First-principles data

formula & space group & system & method & result & measured \\
\hline
SnGeBi₄Te₈ & No. 12 & 2D sheet, 2 layers & HSE06@PBE & CBM depth below vacuum 4.17 eV & - \\
Li & Im-3m & (110) surface, 7.3 Å film & GGA-PBE & work function φ 3.32 eV & Li (Im-3m): work function 2.93 eV \\
CoPtO₂(11-20) surface & No. 166 & 4.2 Å film & r²SCAN & surface energy 1.76 J m-2 & - \\
ordered W₀.₅Mo₀.₅Te₂ & No. 187 & neutral Cu interstitial, 24-atom cell & rev-vdW-DF2 & maximum change in position of a host atom 0.263 Å & - \\
Mo₂TiHfSi₄(100) surface & No. 12 & 6.3 Å film & GGA-PBEsol & surface energy 2.51 J m-2 & - \\
ordered Ga₀.₅Al₀.₅As(11-20) surface & No. 156 & 8.0 Å film & PBE+D4 & E_vac − E_VBM 5.34 eV & - \\
CuAuO₄F₂ & No. 5 & - & PBE+D3(BJ) & average volume per atom 13.3 Å³ per atom & - \\
Ga₃Al₃As₃Bi₂Sb(010) surface & No. 8 & 12.8 Å film & DFT-LDA & E_vac − E_VBM 4.66 eV & - \\